First-principles data

formula, space group, case, theory, remark, volume [A^3/atom], measured
NbScCN, "P-6m2, hexagonal", 2 + 2 superlattice, DFT (PBEsol), -, 11, -
ZnNb3, "Pm-3n, cubic", -, SevenNet-0 (machine-learned potential), -, 17, -
CdHgS2, R-3m, -, PET-OMAD-S (machine-learned potential), -, 20, -
MoCrB, "P4/mbm, tetragonal", 1 + 1 superlattice, HSE06 hybrid DFT, -, 11, -
Pd5Fe, "Cmmm, orthorhombic", -, PET-OMat-S (machine-learned potential), -, 15, -
zinc carbodiimide (ZnCN2), "R-3m, rhombohedral", -, r2SCAN+D3(BJ), -, 11, "ZnCN2 (I-42d): volume 13.16 Å³/atom (293 K, diffraction)"
BaLi2O2, I41/amd, -, MACE-MPA-0 (machine-learned potential), -, 16, -
ZnAuLa2Ge2, "P-6m2, hexagonal", -, r2SCAN meta-GGA, -, 24, -
Pb2CdCa4, "R-3m, rhombohedral", -, r2SCAN meta-GGA, -, 32, -
ordered HfSnSSe2.5Te0.5, "P3m1, trigonal", 4 + 4 superlattice, r2SCAN+D3(BJ), -, 26, -
MgSrO4, "C2, monoclinic", -, r2SCAN meta-GGA, -, 12, -
Al5W, "P6322, hexagonal", -, PET-OMat-S (machine-learned potential), -, 15, -
Ti2Ge, "I4/mcm, tetragonal", -, DFT-LDA, -, 15, -
NiPtAu2Ag4, Pm, 1 + 1 superlattice, MACE-MPA-0 (machine-learned potential), -, 17, -
PtNiMo2, "P2/m, monoclinic", 2 + 2 superlattice, EAM (force field), doubtful: it relaxed to a cell whose proportions differ from the given one's by over 8%, 15, -
VAgAu, Cm, 1 + 1 superlattice, PET-OMAD-S (machine-learned potential), -, 16, -